TaNbHfN₃ in Amm2 by WC (remark: doubtful: it includes the strain energy of another functional's geometry) -> formation energy -1.36 eV per atom
MnCoPd₃Ni₃ in P4̄m2 by DFT (PBE) -> density of states within about 0.2 eV of the Fermi level 1.101 states/eV per atom, spin polarisation near the Fermi level -67.49 %, largest spin moment on one atom 3.816 μB
Bi₂FeAlO₆ in R3̄, under biaxial strain of -1% in the (0001) plane by DFT (PBE) -> lattice constant a 5.525 Å, lattice constant c 13.37 Å, density 8.409 g/cm³, mean distance to the nearest neighbour 2.029 Å, shortest distance from O to its first shell of neighbours 1.927 Å, longest distance from O to its first shell of neighbours 2.049 Å
TiTaO₄ in Cmc2₁ by DFT (PBEsol) -> net magnetic moment 0.17 μB per atom
Ca3In in Fm-3m, +1% biaxial strain in the (001) plane by r2SCAN meta-GGA -> density of states within about 0.2 eV of the Fermi level 0.670 states/eV per atom, mean Fermi velocity 4.202 10⁵ m/s, energy relative to the unstrained cell 0.552 meV/atom, mean in-plane stress, positive in tension 0.308 GPa
HfPtS₄ in P2/m by PBE+D3(BJ) -> hole mass (harmonic mean over directions) 0.576 m_e
LiNbTeO₆ in R3 by DFT (PBEsol) (remark: doubtful: it includes the strain energy of another functional's geometry) -> formation energy -1.92 eV per atom
TiSnSi₂O₈ in P3, 4 GPa by LAK -> hole mass (harmonic mean over directions) 2.587 m_e
Hf₅AlSiC₃ in R3m by DFT (PBEsol) -> volume 15.1 Å³ per atom
HfTa₂NbC₄ in I4/mmm, under biaxial strain of +2.25% in the (110) plane by r2SCAN meta-GGA -> density of states within about 0.2 eV of the Fermi level 0.299 states/eV per atom
W₇Mo in C2/m by DFT (PBE) -> density of states within about 0.2 eV of the Fermi level 0.481 states/eV per atom
HfPtS₂Se₂, 2D sheet, isotropic in-plane strain of +1.6% by DFT-LDA (remark: doubtful) -> electron affinity 5.46 eV
YSc₂InN₄ in I4/mmm, uniaxial [110] strain of -1.6% by DFT (PBE) -> energy relative to the unstrained cell 3.128 meV/atom, uniaxial stress, positive in tension -4.819 GPa
ZrHfO₄ in P2₁ by DFT-LDA -> volume 11.2 Å³ per atom
elemental manganese in Fm3̄m by PET-OMat-S (machine-learned potential) -> longitudinal speed of sound in a polycrystal 4.369 km/s, transverse speed of sound in a polycrystal 2.720 km/s, elastic Debye temperature 399.1 K [experiment: Mn (A12, I-43m): transverse speed of sound 3280 m/s, or 3.28 km/s; Mn (I-43m): longitudinal speed of sound 5.56 km/s (298 K), Debye temperature 420 K (calorimetric, Debye fit near T = 0.3 theta)]
TiNb₂MoCo₈ in P4̄m2, under biaxial strain of +2% in the (100) plane by r2SCAN meta-GGA (remark: doubtful) -> density of states within about 0.4 eV of the Fermi level 1.104 states/eV per atom, spin polarisation near the Fermi level -21.53 %, largest spin moment on one atom 1.839 μB
CrMoO₆ in P4/mmm by PET-OMat-S (machine-learned potential) -> elastic constant C44 57.54 GPa, Poisson's ratio (Hill average) 0.205, longitudinal speed of sound in a polycrystal 7.771 km/s, transverse speed of sound in a polycrystal 4.733 km/s, elastic Debye temperature 654.9 K
HfZrN2 in P-6m2, +0.5% uniaxial strain along [1-100] by DFT (PBE) -> mean transverse strain -0.103 %
HfSnO₄ in P4̄m2 by GW (G0W0@PBE) -> calculated smallest direct gap 3.052 eV
TiCrO₃ in R32, under biaxial strain of +1% in the (0001) plane by DFT (PBE) -> largest spin moment on one atom 2.131 μB, energy relative to the unstrained cell 1.695 meV/atom, mean in-plane stress, positive in tension 2.843 GPa
CaAl₂HfO₆ in P4/mmm by MACE-MPA-0+D3(BJ) (machine-learned potential) -> volume 9.8 Å³ per atom
LiCuZr4S8 in F-43m by GFN1-xTB (tight binding) -> bulk modulus 71 GPa
rocksalt lead monoselenide by rev-vdW-DF2 -> volume 29.4 Å³ per atom [experiment: volume 28.71 Å³/atom (diffraction)]
Pd₂GeSi in Pmn2₁, under biaxial strain of -3% in the (010) plane by DFT (PBEsol) -> calculated band gap 0.00 eV